{"compound": "Al17Mo4S32", "space_group": "R3m", "system": "compare: mixture", "method": "PBEsol against the same mixture", "energy in PBEsol above the mixture of its competing phases [meV per atom]": -26}
{"compound": "EuO3Se", "space_group": "P-1", "method": "the Hubbard-I limit (on PBEsol, with multiplets scaled to measurement)", "f ion's valence in the Hubbard-I limit": 2}
{"compound": "MgHfCo4", "space_group": "F-43m", "method": "PBE", "volume [Å³ per atom]": 13.3}
{"compound": "In3Li2MnNi4", "space_group": "R3m", "method": "r²SCAN", "formation energy [eV per atom]": -0.21}
{"compound": "I10Ta7Te24", "space_group": "P-1", "method": "r²SCAN+rVV10", "formation energy [eV per atom]": -0.35}
{"compound": "C2TcU2", "space_group": "I4/mmm", "method": "r²SCAN", "largest atomic moment [μB]": 0.84, "magnetisation [T]": 0.00, "size of the spin polarisation at Fermi level [%]": 0.0, "lead of parallel spins over the best other order [meV per magnetic atom]": -26}
{"compound": "CsCu2GaSe3", "space_group": "Ama2", "method": "HSE06", "theoretical band gap [eV]": 0.68}
{"compound": "CaGeI4", "space_group": "C2/m", "method": "HSE06", "theoretical band gap [eV]": 3.03}